| Crystal | Symmetry | Case | Method | Remark | Result | observed |
|---|---|---|---|---|---|---|
| Cu2InGaTe4 | No. 82 | +2.25% biaxial strain parallel to (110), zero out-of-plane strain | r²SCAN | - | energy relative to the unstrained cell 10.52 meV/atom; mean in-plane stress, positive in tension 2.469 GPa | - |
| Ga2BAs3 | No. 156 | - | revTPSS | doubtful: the gap is so narrow that the bands may be crossed or inverted | calculated smallest direct gap 0.141 eV | - |
| SrAl2Y | No. 225 | - | LDA | - | volume 24.7 Å³/atom | - |
| Y2Ir2In | No. 71 | under biaxial strain of +3% in the (100) plane | PET-OMAD-S (machine-learned potential) | - | volume 21.6 Å³/atom | - |
| Ge3Si5 | No. 160 | - | HSE06 | - | calculated band gap 0.96 eV | - |
| CoPtF6 | No. 148 | +1.6% biaxial strain parallel to (10-10), zero out-of-plane strain | HSE06 | - | largest spin moment on one atom 2.743 μB; energy relative to the unstrained cell 1.989 meV/atom; mean in-plane stress, positive in tension 1.489 GPa | - |
| Ti3Mo3Ge2Si | P-62m | -1% uniaxial strain along [0001] | HSE06 | - | calculated band gap 0.00 eV | - |
| Rb2CuAgZn2Se4 | No. 12 | - | HSE06 | doubtful: the cell and its end members may not have kept one structure | energy of mixing from RbAgZnSe2 and RbCuZnSe2 in the Cmme structure -0.316 meV/atom | - |
| BaSnO3 | R-3c | - | SevenNet-0 (machine-learned potential) | - | volume 14.7 Å³/atom | BaSnO3 (Pm-3m): volume = 13.87 Å³/atom (diffraction) |
| Mn2FeAl3 | No. 123 | - | PBEsol | - | net moment 0.69 μB/atom | - |
| BaVNiP2 | No. 119 | - | PBEsol | - | transverse speed of sound in a polycrystal 2.939 km/s; elastic Debye temperature 366.8 K | - |
| MgHfF6 | No. 12 | - | r2SCAN+D3(BJ)-ATM | - | mean electronic relative permittivity 1.981; long-wavelength refractive index (mean over directions) 1.407 | - |